1. Ba2SrSiO5 (I4/mcm): r²SCAN+D3(BJ) direction-averaged optical dielectric constant 3.482, directionally averaged long-wavelength refractive index 1.866, birefringence Δn (ne − no) -0.031
2. PbB2ZrS5O (P1, #1): DFT-PBEsol electron band mass 0.52 m_0
3. TaPt3Zn2 (P4/mmm, #123): DFT-PBEsol theoretical bandgap energy 0.00 eV
4. Na2ZnO2 (I4/mmm, #139): SevenNet-0 (machine-learned potential) volume per atom 14.8 A^3/atom
5. arsenopyrite-type RuSbS: DFT-PBEsol K0 151 GPa
6. CdI2-type HfSe2, +0.75% isotropic strain within the (0001) plane: r²SCAN+D3(BJ) lattice parameter a 3.772 Å, lattice parameter c 6.178 Å, density ρ 7.339 g/cm3, mean nearest-neighbor separation 2.668 Å, shortest Hf nearest-neighbour distance 2.668 Å, longest Hf–X distance (X = first-shell neighbor) 2.668 Å [experiment: unstrained HfSe2 (P-3m1): density 7.46 g/cm³; unstrained HfSe2 (hexagonal, P-3m1): a = 3.75 Å]
7. CsRbNa2Ti2O6 (Amm2): DFT (LDA) volume per atom 14.5 A^3/atom
8. Al2B5N6P (R3m, #160): GFN1-xTB (tight binding) volume per atom 8.4 A^3/atom
9. Y2Sc2InN5 (Immm, #71): CAM-B3LYP theoretical bandgap energy 4.95 eV
10. Ga4PAsSb2 (I-4, #82): DFT-PBEsol lowest zone-centre optic mode frequency (negative when imaginary) 63.12 cm⁻¹, direction-averaged lattice contribution to the thermal conductivity at 300 K 17.32 W m⁻¹ K⁻¹, κph(300 K) perpendicular to the c axis 17.76 W m⁻¹ K⁻¹, phonon thermal conductivity along the c-axis at 300 K 16.44 W m⁻¹ K⁻¹, lattice thermal conductivity (κxx + κyy + κzz)/3 at 300 K with one isotope per element 17.67 W m⁻¹ K⁻¹
11. Ge3Si (Pmma, #51), -3% isotropic strain within the (010) plane: GFN1-xTB (tight binding) (remark: without LO-TO splitting) maximum zone-center phonon frequency (no LO-TO splitting) 348 cm⁻¹
12. GaAl5P5Sb (P3m1), on the lattice of GaAl5As5Sb: mBEEF theoretical smallest direct gap 0.351 eV
13. TiPd2Zn (I4/mmm, #139): DFT-r2SCAN lattice parameter a 3.953 Å, lattice parameter c 7.438 Å, density ρ 9.315 g/cm3, mean nearest-neighbor separation 2.714 Å, average bond length from Ti to its 12 closest atoms 2.741 Å
14. TiPdIrAu (I-4m2): DFT-PBEsol K0 231 GPa
15. PdSn (P63/mmc, #194): DFT (LDA) lowest zone-centre optic mode frequency (negative when imaginary) 113.0 cm⁻¹
16. TlRbSe (F-43m, #216): rSCAN electron band mass 0.60 m_0
17. NbW (Cmmm), at 10 GPa: DFT-r2SCAN volume per atom 16.1 A^3/atom
18. Sc2TiC2 (C2/c): DFT-PBEsol E_form -0.63 eV atom⁻¹
19. Ta4Au (I4/m, #87): DFT-HSE06 lowest zone-centre optic mode frequency (negative when imaginary) 101.4 cm⁻¹
20. Au3Zn (P-6m2): optB86b-vdW E_form -0.09 eV atom⁻¹
21. BiSb3S6 (Cm), at 1 GPa: DFT (LDA) volume per atom 23.4 A^3/atom
22. HgGeO3 (R-3c, #167): DFT-HSE06 theoretical bandgap energy 1.61 eV
23. Sr2MgCu (Cmmm): DFT (LDA) theoretical bandgap energy 0.00 eV
24. Ni3PtSi8 (Pm-3m, #221): LDA (VWN) mean density of states in a window of roughly ±0.4 eV centred on EF 0.286 states/eV per atom
25. chalcopyrite AgGaS2 (I-42d), -1.5% biaxial strain in the (001) plane: DFT-r2SCAN (remark: without LO-TO splitting) maximum zone-center phonon frequency (no LO-TO splitting) 361 cm⁻¹ [experiment: unstrained AgGaS2 (I-42d): highest zone-centre phonon 368 cm⁻¹ (a transverse E mode)]
26. RbYIn2F6 (R3): PET-OMat-S (machine-learned potential) lowest zone-centre optic mode frequency (negative when imaginary) 37.22 cm⁻¹
27. LaFe2Al (R-3m, #166): PET-OMat-S (machine-learned potential) GH 31.86 GPa, Young's modulus (Voigt–Reuss–Hill average) 83.74 GPa, C11 147.6 GPa, C12 69.08 GPa, C13 37.03 GPa, C33 110.7 GPa
28. BaSrPt2As2 (P-3m1, #164): optB88-vdW mean density of states in a window of roughly ±0.2 eV centred on EF 0.756 states/eV per atom
29. ScTi3Ag4 (I4mm): DFT-PBEsol C33 148.2 GPa, C44 82.87 GPa, Poisson's ratio from the Hill-averaged bulk and shear moduli 0.309, vL (polycrystal) 4.975 km s⁻¹, isotropic aggregate VS 2.614 km s⁻¹, elastic Debye temperature θD 337.9 K
30. Ca3SnF2 (Cmcm, #63): DFT-PBEsol volume per atom 22.3 A^3/atom
31. CuHg2AlTeS3 (P1, #1): DFT-PBEsol theoretical smallest direct gap 0.275 eV
32. Bi4Sb2S3 (P-3m1, #164), +0.75% isotropic strain within the (0001) plane: rVV10 lowest zone-centre optic mode frequency (negative when imaginary) -61.14 cm⁻¹